## tetragonal Tl2CdGeS4 (space group I-42m, tetragonal), (001) surface, 16.2 Å film
LDA results
remark: doubtful
WF: 5.5 eV

## tetragonal SrCa2Al (space group P4mm, tetragonal), (110) surface, 5.4 Å film
AM05 results
remark: doubtful
DOS near E_F (about ±0.2 eV): 1.028 states/eV per atom

## Rh2CoAl3 (space group P4/mmm), (101) surface, 11.1 Å film
LDA results
computed energy gap: 0.0 eV

## cubic ZrIrCoZn (space group F-43m, cubic), (110) surface, 4.3 Å film
HSE results
DOS near E_F (about ±0.2 eV): 0.472 states/eV per atom

## rhombohedral CsBr3 (space group R-3m, rhombohedral), (11-20) surface, 16.0 Å film
r²SCAN results
ionization potential: 6.5 eV

## hexagonal ordered Cs2.5K0.5Bi (space group P-6m2, hexagonal), Rb substituting for K, 1 in 4
PBEsol+D3(BJ) results
remark: doubtful: it includes the strain energy of another functional's geometry
substitution energy E_sub: 0.0 eV

## orthorhombic Sr2PdCuAs4 (space group Amm2, orthorhombic)
PET-OMAD-S (machine-learned potential) results
remark: without LO-TO splitting
highest optical phonon frequency at Γ: 213 1/cm

## tetragonal ordered In0.5Ga0.5Bi (space group I-42d, tetragonal), (110) surface, 9.2 Å film
HSE results
computed E_g (direct): 0.546 eV

## monoclinic SrSnS2 (space group Cm, monoclinic), (010) surface, 11.7 Å film
LDA results
remark: doubtful: it includes the strain energy of another functional's geometry
surface formation energy: 0.3 J/m2

## scheelite-type YVO4, Bi substituting for Y, 25% Bi
LDA results
computed widest gap in the density of states around E_F: 2.620 eV
computed HOMO-LUMO gap: 2.620 eV
lab value: undoped YVO4 (zircon, I41/amd): band gap 3.8 eV (single crystal, optical absorption and reflectance)

## cubic Sn6SiO8 (space group F-43m, cubic), Bi substituting for Sn, 8.33% Bi
r²SCAN results
mean dopant-site bond length (CN = 2): 2.170 Å
atomic volume change ΔΩ/Ω_0: -0.841 %

## Ta2Mo (space group I4/mmm), (110) surface, 4.5 Å film
GGA-PBEsol results
remark: doubtful
DOS near E_F (about ±0.2 eV): 1.274 states/eV per atom

## tetragonal YZr4Ru5 (space group P4/mmm, tetragonal)
GGA-PBEsol results
lowest zone-center optical phonon frequency (negative if imaginary): 51.20 1/cm

## orthorhombic Ag13In3 (space group Amm2, orthorhombic), Sn substituting for In (next to 11 Ag and 1 In), 1 in 6
PET-OMat-S (machine-learned potential) results
substitution energy E_sub: 0.2 eV

## orthorhombic ZrGeSeTe3 (space group Cmc21, orthorhombic), P substituting for Se, 1 in 6
HSE06+D3(BJ) results
computed widest gap in the density of states around E_F: 0.805 eV
computed HOMO-LUMO gap: 0.000 eV

## Ba2MgZnGe2 (space group C2/m)
rev-vdW-DF2 results
DOS near E_F (about ±0.4 eV): 0.362 states/eV per atom